DFT (PBEsol) predicts that Ti2N2O (I4/mmm, #139) (remark: without LO-TO splitting) has a highest Γ-point phonon frequency of 773 cm-1. GFN1-xTB (tight binding) predicts that Ga2Al3P4As (R3m, #160) (remark: without LO-TO splitting) has a highest Γ-point phonon frequency of 423 cm-1. PET-OMat-S (machine-learned potential) predicts that Sc2YGa2N5 (R3m, #160) (remark: without LO-TO splitting) has a highest Γ-point phonon frequency of 653 cm-1. r²SCAN+rVV10 gives lead(II) bromide (Cmce, #64) (remark: doubtful: a label or description may not fit the structure that was computed; without LO-TO splitting) a highest Γ-point phonon frequency of 148 cm-1. MACE-MPA-0 (machine-learned potential) gives Pb3ZrTi2Se9 (P-3m1) (remark: without LO-TO splitting) a highest Γ-point phonon frequency of 276 cm-1. PET-MAD-S 1.6 (machine-learned potential) predicts that Pd2Pb (P63/mmc) (remark: without LO-TO splitting) has a highest Γ-point phonon frequency of 253 cm-1. MACE-MPA-0 (machine-learned potential) predicts that Ca2TiSnO6 (P4/mmm, #123) (remark: without LO-TO splitting) has a highest Γ-point phonon frequency of 792 cm-1. SevenNet-0 (machine-learned potential) predicts that MoRhIr2 (P3m1, #156) (remark: without LO-TO splitting) has a highest Γ-point phonon frequency of 228 cm-1. DFT (PBEsol) predicts that Ga2AlAs3 (Imm2, #44) (+4.5% biaxial (001) strain at constant perpendicular cell length) (remark: without LO-TO splitting) has a highest Γ-point phonon frequency of 316 cm-1. PET-OMat-S (machine-learned potential) predicts that CaCuFe4O8 (R3m, #160) (remark: without LO-TO splitting) has a highest Γ-point phonon frequency of 634 cm-1. RPBE predicts that TlAlPAs (P3m1, #156) (cell parameters taken from InAlPAs) (remark: without LO-TO splitting) has a highest Γ-point phonon frequency of 363 cm-1. SevenNet-l3i5+D3(BJ) (machine-learned potential) predicts that Mo4SSe6Te (Pm, #6) (remark: without LO-TO splitting) has a highest Γ-point phonon frequency of 387 cm-1. DFT (PBEsol) gives rock-salt ZnO (Fm-3m) (-1.6% biaxial strain in the (001) plane) (remark: without LO-TO splitting) a highest Γ-point phonon frequency of 291 cm-1. Experimentally, unstrained ZnO (P63mc) has a highest zone-centre phonon of 551.7 cm⁻¹ (single crystal, 10 K, inelastic neutron scattering). PBE+D3(BJ) gives SbAlSe2Te (R3m) (on the lattice of SbScSe2Te) (remark: without LO-TO splitting) a highest Γ-point phonon frequency of 298 cm-1. SevenNet-0+D3(BJ) (machine-learned potential) predicts that AuBiAsCl (R3m) (remark: without LO-TO splitting) has a highest Γ-point phonon frequency of 258 cm-1. SevenNet-l3i5+D3(BJ) (machine-learned potential) predicts that WMoS2Se2 (P-6m2, #187) (at 8 gigapascals) (remark: without LO-TO splitting) has a highest Γ-point phonon frequency of 447 cm-1. PET-MAD-S 1.6+D3(BJ) (machine-learned potential) gives TaSbO5 (I4mm, #107) (remark: without LO-TO splitting) a highest Γ-point phonon frequency of 1006 cm-1. r2SCAN meta-GGA gives ordered Si0.5Ge0.5 (P2_1/m, #11) (+2% biaxial (001) strain at constant perpendicular cell length) (remark: without LO-TO splitting) a highest Γ-point phonon frequency of 475 cm-1. Experimentally, Si0.5Ge0.5 (diamond-type random alloy, Fd-3m) has a highest zone-centre phonon of 490 cm⁻¹ (film, 300 K, Raman scattering). PET-OMat-S (machine-learned potential) predicts that BiFe2SbO6 (Cm, #8) (remark: without LO-TO splitting) has a highest Γ-point phonon frequency of 686 cm-1. rev-vdW-DF2 gives AlPS4 (I222) (+0.8% biaxial strain in the (001) plane) (remark: without LO-TO splitting) a highest Γ-point phonon frequency of 560 cm-1. DFT (PBE) predicts that zinc-blende ZnS (F-43m, #216) (remark: without LO-TO splitting) has a highest Γ-point phonon frequency of 261 cm-1. Experiment gives it a highest zone-centre phonon of 277.5 cm⁻¹ (16 K, Raman scattering). MACE-MPA-0 (machine-learned potential) gives CaBGeP (P4/nmm, #129) (remark: without LO-TO splitting) a highest Γ-point phonon frequency of 610 cm-1. MACE-MPA-0 (machine-learned potential) predicts that CuIn5O8 (F-43m) (remark: without LO-TO splitting) has a highest Γ-point phonon frequency of 545 cm-1. DFT-LDA predicts that a freestanding sheet of Bi2Se2Te (both in-plane lattice constants changed by -2%) (remark: without LO-TO splitting) has a highest Γ-point phonon frequency of 185 cm-1. DFT (PBEsol) predicts that sulfur (P3_121, #152) (remark: without LO-TO splitting) has a highest Γ-point phonon frequency of 472 cm-1. In the lab, S (Fddd) shows a highest zone-centre phonon of 476.8 cm⁻¹ (vibrational spectroscopy below 20 K). PET-MAD-S 1.6 (machine-learned potential) gives HfTaC2 (Pm, #6) (remark: without LO-TO splitting) a highest Γ-point phonon frequency of 646 cm-1. r2SCAN meta-GGA gives thorium diantimonide (P4/nmm, #129) (+1.5% biaxial (110) strain at constant perpendicular cell length) (remark: without LO-TO splitting) a highest Γ-point phonon frequency of 136 cm-1. vdW-DF-C09 predicts that AuNiBi2 (P-3m1, #164) (remark: without LO-TO splitting) has a highest Γ-point phonon frequency of 166 cm-1. EAM (force field) gives TiW (Cmmm) (+3% biaxial strain in the (010) plane) (remark: without LO-TO splitting) a highest Γ-point phonon frequency of 251 cm-1. DFT (PBE) predicts that Pt3Cu (Pmmm, #47) (at 7.5 gigapascals) (remark: without LO-TO splitting) has a highest Γ-point phonon frequency of 208 cm-1. SevenNet-0 (machine-learned potential) gives Cu4AlSi (P-6m2, #187) (remark: without LO-TO splitting) a highest Γ-point phonon frequency of 316 cm-1. DFT-LDA predicts that Sc2YN3 (Immm) (remark: without LO-TO splitting) has a highest Γ-point phonon frequency of 562 cm-1.